First-principles data

WMoO6 (Pc), V substituting for W, 1 in 4
functional: DFT (PBEsol)
remark: doubtful: the cells may differ in a second way, such as a distortion that only some of them made, so their differences needn't come from the stated change
cell length a: 5.458 angstrom
cell length b: 5.497 angstrom
cell parameter along the c axis: 7.378 angstrom
doped-site bond distance d_avg, averaged over the 6 nearest neighbours: 1.917 angstrom
ΔV/V (per-atom volumes): 2.725 %

ordered Mg0.25Cd0.75Te (R3m), In-on-Cd substitution (site 2 of 3), on 1 of 12 sublattice sites
functional: DFT (PBEsol)
cell length a: 4.608 angstrom
cell parameter along the c axis: 44.88 angstrom
doped-site bond distance d_avg, averaged over the 4 nearest neighbours: 2.895 angstrom
ΔV/V (per-atom volumes): 1.268 %

marcasite-type FeSe2
functional: DFT (PBE)
remark: doubtful
cell length a: 4.809 angstrom
cell length b: 5.788 angstrom
cell parameter along the c axis: 3.606 angstrom
expt.: a = 4.783, b = 5.777, c = 3.579 Å (50 K, diffraction, on the paper's own axes)

KIn2Ga2 (I4/mmm)
functional: DFT (r2SCAN)
cell length a: 4.654 angstrom
cell parameter along the c axis: 11.67 angstrom

Zr3Ge3N8 (R3), Hf substituting for Zr, 1 in 6
functional: DFT (PBEsol)
cell length a: 9.406 angstrom
cell parameter along the c axis: 6.826 angstrom
doped-site bond distance d_avg, averaged over the 4 nearest neighbours: 2.096 angstrom
ΔV/V (per-atom volumes): -0.297 %

ordered Mg0.75Zn0.25O (Pm-3m), Bi-on-Mg substitution, 8.33% Bi doping
functional: DFT (r2SCAN)
cell length a: 4.331 angstrom
doped-site bond distance d_avg, averaged over the 6 nearest neighbours: 2.321 angstrom
ΔV/V (per-atom volumes): 7.921 %

WGeSi (I4mm), Al-on-Ge substitution, 11.1% Al doping
functional: DFT (PBEsol)
cell length a: 3.249 angstrom
cell parameter along the c axis: 8.024 angstrom
doped-site bond distance d_avg, averaged over the 10 nearest neighbours: 2.665 angstrom
ΔV/V (per-atom volumes): -0.028 %

BaMgSe2 (R-3m), P-on-Se substitution, on 1 of 14 sublattice sites
functional: DFT (PBE)
cell length a: 4.327 angstrom
cell parameter along the c axis: 20.94 angstrom
doped-site bond distance d_avg, averaged over the 3 nearest neighbours: 2.791 angstrom
ΔV/V (per-atom volumes): -0.381 %

Au4In3Sn (Pmm2), Ag substituting for Au (next to 2 Au, 3 In and 4 Sn), 6.25% Ag
functional: DFT (PBE)
cell length a: 3.760 angstrom
cell length b: 4.376 angstrom
cell parameter along the c axis: 10.74 angstrom
doped-site bond distance d_avg, averaged over the 9 nearest neighbours: 2.988 angstrom
ΔV/V (per-atom volumes): -0.131 %

ordered Al0.25In0.75As (P-43m)
functional: DFT (PBEsol)
cell length a: 5.982 angstrom

Sc2O3 (R-3c)
functional: DFT (PBEsol)
cell length a: 5.322 angstrom
cell parameter along the c axis: 14.15 angstrom
calculated density: 3.957 g/cm3
⟨dNN⟩: 2.060 angstrom
separation of the closest pair of atoms: 2.060 angstrom
expt.: Sc2O3 (cubic, Ia-3): density 3860 kg/m³

Ga3Al5P8 (P3m1), S substituting for P (next to 2 Al and 2 Ga), 1 in 16
functional: DFT (PBEsol)
cell length a: 7.726 angstrom
cell parameter along the c axis: 6.304 angstrom
doped-site bond distance d_avg, averaged over the 4 nearest neighbours: 2.429 angstrom
ΔV/V (per-atom volumes): 0.061 %

LaCuOS (P4/nmm), Se-on-S substitution, on 1 of 8 sublattice sites
functional: DFT (PBEsol)
cell length a: 3.948 angstrom
cell parameter along the c axis: 8.408 angstrom
doped-site bond distance d_avg, averaged over the 4 nearest neighbours: 2.503 angstrom
ΔV/V (per-atom volumes): 0.959 %

TiSnS4 (Imma), Ga-on-Sn substitution, on 1 of 6 sublattice sites
functional: DFT (PBEsol)
cell length a: 6.745 angstrom
cell length b: 7.273 angstrom
cell parameter along the c axis: 10.20 angstrom
doped-site bond distance d_avg, averaged over the 6 nearest neighbours: 2.479 angstrom
ΔV/V (per-atom volumes): -1.768 %

Ge5Sn (P2/m)
functional: DFT (PBEsol)
cell length a: 7.152 angstrom
cell length b: 4.123 angstrom
cell parameter along the c axis: 10.09 angstrom

ordered Ga0.75Al0.25As (P-4m2), (001) biaxial strain, ε∥ = +1%
functional: DFT (PBEsol)
cell length a: 4.066 angstrom

sinoite (Si2N2O), Sb-on-Si substitution, on 1 of 12 sublattice sites
functional: DFT (PBE)
cell length a: 9.136 angstrom
cell length b: 5.578 angstrom
cell parameter along the c axis: 4.944 angstrom
doped-site bond distance d_avg, averaged over the 4 nearest neighbours: 2.057 angstrom
ΔV/V (per-atom volumes): 3.390 %

Ba2YRuO6 (Fm-3m), Hf-on-Y substitution, on 1 of 4 sublattice sites
functional: DFT (PBEsol)
cell length a: 8.267 angstrom
doped-site bond distance d_avg, averaged over the 6 nearest neighbours: 2.096 angstrom
ΔV/V (per-atom volumes): -1.608 %

FeTi2S4 (C2/m)
functional: DFT (PBEsol)
cell length a: 12.25 angstrom
cell length b: 3.325 angstrom
cell parameter along the c axis: 5.678 angstrom
calculated density: 4.510 g/cm3
⟨dNN⟩: 2.298 angstrom
lattice angle β of the conventional cell: 117.0 degrees
expt.: a = 12.943, b = 3.437, c = 5.953 Å (powder, on the paper's own axes), density 3.95 g/cm³ (heideite)

TiSi3C4 (P3m1)
functional: DFT (PBE)
cell length a: 3.140 angstrom
cell parameter along the c axis: 10.45 angstrom

Sn2GeSi (R3m), Ga substituting for Sn (next to 1 Si and 3 Sn), 1 in 14
functional: DFT (PBE)
cell length a: 4.268 angstrom
cell parameter along the c axis: 21.69 angstrom
doped-site bond distance d_avg, averaged over the 4 nearest neighbours: 2.573 angstrom
ΔV/V (per-atom volumes): -2.182 %

ordered Ge0.5Si2.5N4 (Pm), O-on-N substitution (site 1 of 8), on 1 of 24 sublattice sites
functional: DFT-LDA
cell length a: 7.649 angstrom
cell length b: 2.938 angstrom
cell parameter along the c axis: 7.702 angstrom
doped-site bond distance d_avg, averaged over the 3 nearest neighbours: 1.795 angstrom
ΔV/V (per-atom volumes): 0.652 %

Sn3SiGe5C9 (P31m), Bi-on-Sn substitution, on 1 of 6 sublattice sites
functional: DFT (PBEsol)
cell length a: 5.773 angstrom
cell parameter along the c axis: 8.261 angstrom
doped-site bond distance d_avg, averaged over the 4 nearest neighbours: 2.238 angstrom
ΔV/V (per-atom volumes): 1.142 %

Ta2GaC MAX phase (P63/mmc), B substituting for C, 1 in 8
functional: DFT (PBEsol)
cell length a: 3.103 angstrom
cell parameter along the c axis: 13.51 angstrom
doped-site bond distance d_avg, averaged over the 6 nearest neighbours: 2.193 angstrom
ΔV/V (per-atom volumes): 0.508 %